Simulation summary

Formula  Space group  System  Theory  Remark  Result  experimental value
orthorhombic TaW2  Cmcm  -  HSEsol+SOC  -  cell volume per atom 16.2 A^3/atom  -
orthorhombic GeO2  Pna2_1  -  DFT (LDA)  -  cell volume per atom 14.7 A^3/atom  GeO2 (P42/mnm): volume = 9.26 Å³/atom (diffraction)
InGaAl2N3As  Pm  -  DFT (LDA)  -  cell volume per atom 14.0 A^3/atom  -
rhombohedral LuSc3GaN5  R3m  -  DFT-PBEsol  -  C33 417.6 GPa; C44 109.4 GPa; Hill-averaged Poisson ratio 0.251; aggregate compressional wave velocity VP 7.471 km s⁻¹; transverse sound velocity vt of the polycrystalline aggregate 4.306 km s⁻¹; Debye temperature from elastic constants 636.8 K  -
3R β-CuCNS  R3m  -  PBEsol0  -  calculated energy band gap 4.09 eV  band gap = 3.6 eV (beta, hexagonal (rhombohedral), powder, UV-visible absorption)
orthorhombic Fe3CoB2  Fmm2  -  DFT-PBEsol  -  net magnetization 0.99 μB/atom  -
tetragonal Na2AgPO4  I-42m  -  RPA@r2SCAN  -  formation enthalpy -1.98 eV atom⁻¹  -
orthorhombic TiNbGe4  F222  -  hybrid DFT (HSE06)  -  electronic density of states near the Fermi level (within about 0.2 eV) 0.268 states/eV per atom; GH 106.3 GPa; VRH-averaged elastic modulus E 255.6 GPa; Hill-averaged Poisson ratio 0.202; aggregate compressional wave velocity VP 6.145 km s⁻¹; transverse sound velocity vt of the polycrystalline aggregate 3.754 km s⁻¹  -
CdZn4S3Te2  Imm2  -  DFT (r2SCAN)  -  directional harmonic mean hole mass ⟨1/mh*⟩⁻¹ 0.538 m_e  -
NaAgIn2S2Te2  C2  -  DFT-PBEsol  -  average electron effective mass 0.12 m_e  -
MgLa2TlN  P4/mmm  -  DFT-PBEsol  -  formation enthalpy -0.76 eV atom⁻¹  -
Al3N2As  P3m1  -  DFT (r2SCAN)  without LO-TO splitting  highest-frequency Γ mode without LO–TO splitting 712 cm⁻¹  -
LiSnAs  R-3m  -1% biaxial strain in the (10-10) plane  DFT-PBEsol  -  calculated energy band gap 0.00 eV  -
trigonal NaLiBe2Sb2  P-3m1  uniaxial [11-20] strain of +2.4%  PET-OMAD-S (machine-learned potential)  -  elastic strain energy 2.844 meV atom⁻¹; uniaxial stress (tension positive) 1.874 GPa  -
monoclinic Ag4SiGeTe6  Cm  -  vdW-DF3-opt2  doubtful: it includes the strain energy of another functional's geometry  formation enthalpy 0.01 eV atom⁻¹  -
Ga5P4Sb  Cm  -  PET-OMAD-S (machine-learned potential)  -  bulk modulus B0 71 GPa  -
CoPtSe4  P2/m  -3% uniaxial strain along [010]  DFT-PBEsol  -  electronic density of states near the Fermi level (within about 0.2 eV) 0.386 states/eV per atom  -
tetragonal Mg4CuGa  I422  +3% biaxial (100) strain at constant perpendicular cell length  DFT-PBEsol  -  calculated energy band gap 0.00 eV  -
tetragonal W2IrPt  P4/mmm  -  DFT (r2SCAN)  -  formation enthalpy -0.24 eV atom⁻¹  -
orthorhombic InAl2As3  Imm2  -  DFT-PBEsol  -  directional harmonic mean hole mass ⟨1/mh*⟩⁻¹ 0.174 m_e; GH 34.82 GPa; VRH-averaged elastic modulus E 88.95 GPa; Hill-averaged Poisson ratio 0.277; HV (empirical estimate) 5.258 GPa  -
rhombohedral Zn3InAlS6  R3m  -  r2SCAN+D3(BJ)  -  cell volume per atom 20.0 A^3/atom  -
monoclinic ZrTiMo2Si4  Pm  -  DFT-PBEsol  -  formation enthalpy -0.60 eV atom⁻¹  -
tetragonal HfNi2Si2  I4/mmm  uniaxial [001] strain of +1%  hybrid DFT (HSE06)  -  cell volume per atom 13.4 A^3/atom  -
tetragonal TiZnGa2  P4/mmm  -  DFT-PBEsol  -  formation enthalpy -0.43 eV atom⁻¹  -
rhombohedral AuCrS2  R-3m  (10-10) in-plane biaxial strain of -1%  r2SCAN+rVV10  -  maximum atom-resolved spin moment 2.864 μ_B  -
rhombohedral AlSiP  R3m  -  DFT-PBEsol  -  cell volume per atom 20.4 A^3/atom  -
Mg2HgZnSe4  P-4m2  -  DFT-PBEsol  doubtful: two programs disagree under PBEsol  mean κ_lat (T = 300 K) 2.037 W m-1 K-1; lattice thermal conductivity perpendicular to the c axis at room temperature 2.640 W m-1 K-1; average κL at room temperature (isotopically pure) 2.092 W m-1 K-1  -
Hf5BN4  I4/m  at 6 GPa  DFT (r2SCAN)  without LO-TO splitting  highest-frequency Γ mode without LO–TO splitting 698 cm⁻¹  -
rock-salt RbCl  -  -  DFT-PBEsol  -  cell volume per atom 35.0 A^3/atom  volume = 35.63 Å³/atom (diffraction)
orthorhombic K2PtAs2  Cmcm  -  DFT (r2SCAN)  -  calculated energy band gap 0.48 eV  -
Ba2CuAl  R3m  -  DFT (LDA)  -  electronic density of states near the Fermi level (within about 0.2 eV) 0.908 states/eV per atom; average electron speed at the Fermi level 3.131 10⁵ m/s  -
trigonal ZrRuI6  P31m  -  r2SCAN+rVV10  doubtful  directional harmonic mean hole mass ⟨1/mh*⟩⁻¹ 7.472 m_e  -